{"formula": "1T-hafnium disulfide", "sg": "#164", "case": "ε_biax = -1.5% in the (0001) plane", "xc": "HSE06", "computed minimum direct energy gap [eV]": 2.715}
{"formula": "tetragonal ordered BaZr0.5Ti0.5O3", "sg": "#123", "case": "+2% uniaxial deformation along [001]", "xc": "PBEsol", "computed minimum direct energy gap [eV]": 1.985}
{"formula": "ZnHgSTe", "sg": "Pmm2", "xc": "HSE06", "computed minimum direct energy gap [eV]": 0.615}
{"formula": "MgSn5O6", "sg": "Pm", "case": "at 2.5 GPa", "xc": "r2SCAN+D3(BJ)", "computed minimum direct energy gap [eV]": 1.263}
{"formula": "La4Y2O9", "sg": "C2/m", "xc": "r2SCAN", "computed minimum direct energy gap [eV]": 4.365}
{"formula": "14H-silicon carbide", "sg": "#156", "xc": "LDA", "computed minimum direct energy gap [eV]": 2.866, "experimental value": "SiC (cubic, F-43m): smallest direct gap = 6.0 eV (300 K)"}
{"formula": "Cs2Au2Br5Cl", "sg": "Fmm2", "xc": "r2SCAN", "computed minimum direct energy gap [eV]": 0.919}
{"formula": "orthorhombic GaAl2BN4", "sg": "#38", "xc": "PBEsol+D3(BJ)", "computed minimum direct energy gap [eV]": 2.061}
{"formula": "w-boron nitride", "sg": "#186", "case": "-3% (10-10) biaxial strain, out-of-plane dimension fixed", "xc": "GW (G₀W₀@PBE)", "computed minimum direct energy gap [eV]": 10.09, "experimental value": "BN (hexagonal (h-BN), P63/mmc): smallest direct gap = 6.4 eV (film, 300 K, photocurrent spectroscopy)"}
{"formula": "orthorhombic ordered Hf0.25Zr0.75O2", "sg": "#38", "case": "ε_biax = -1% in the (001) plane", "xc": "HSE06@PBE", "computed minimum direct energy gap [eV]": 6.332}
{"formula": "cubic ordered Cd0.5Zn0.5Sc2O4", "sg": "#216", "xc": "r2SCAN", "computed minimum direct energy gap [eV]": 3.629}
{"formula": "monoclinic zirconium silicate", "sg": "#4", "xc": "PBE", "computed minimum direct energy gap [eV]": 2.367}
{"formula": "alpha-germanium telluride", "sg": "#160", "xc": "HSE06", "computed minimum direct energy gap [eV]": 0.977}
{"formula": "rhombohedral AlGaO3", "sg": "#161", "xc": "LDA", "computed minimum direct energy gap [eV]": 4.273, "experimental value": "AlGaO3 (alloy, R-3c): band gap = 6.45 eV (film, XPS energy-loss onset)"}
{"formula": "tetragonal ordered Mg0.5Hg0.5I2", "sg": "#115", "xc": "PBE+D3(BJ)", "computed minimum direct energy gap [eV]": 1.750}
{"formula": "wurtzite indium phosphide", "case": "+1.6% uniaxial deformation along [1-100]", "xc": "GW (G₀W₀@PBEsol)", "computed minimum direct energy gap [eV]": 1.119, "experimental value": "InP (P63mc): band gap = 1.42 eV (nanostructure, 300 K, photoluminescence)"}
{"formula": "MoSSe", "case": "sheet", "xc": "MS2", "computed minimum direct energy gap [eV]": 1.620}
{"formula": "cubic Rb2NaSbCl6", "sg": "#225", "xc": "HSEsol", "computed minimum direct energy gap [eV]": 4.029}
{"formula": "orthorhombic Mg5CdO6", "sg": "#65", "case": "at p = 5 GPa", "xc": "r2SCAN", "computed minimum direct energy gap [eV]": 4.464}
{"formula": "MgZn3O4", "sg": "I-42m", "case": "+3% biaxial strain in the (001) plane, other dimensions held", "xc": "PBEsol", "computed minimum direct energy gap [eV]": 1.115, "experimental value": "Mg0.25Zn0.75O (alloy, wurtzite, P63mc): band gap = 3.8 eV (film, 300 K, optical absorption)"}
{"formula": "NaCl-type barium selenide", "case": "at p = 1 GPa", "xc": "AM05", "computed minimum direct energy gap [eV]": 2.086, "experimental value": "BaSe (NaCl structure, Fm-3m) at ambient pressure: smallest direct gap = 3.66 eV (2 K, at X)"}
{"formula": "trigonal ordered AlAs0.5Sb0.5", "sg": "#156", "xc": "HSE06", "computed minimum direct energy gap [eV]": 0.816}
{"formula": "zinc-blende gallium nitride", "sg": "#216", "case": "constrained to the AlN lattice", "xc": "AM05", "computed minimum direct energy gap [eV]": 2.369, "experimental value": "unstrained GaN (zincblende, F-43m): band gap = 3.3 eV (low temperature)"}
{"formula": "anti-Ruddlesden-Popper Ca4Sb2O", "xc": "HSE06@PBE", "computed minimum direct energy gap [eV]": 2.069}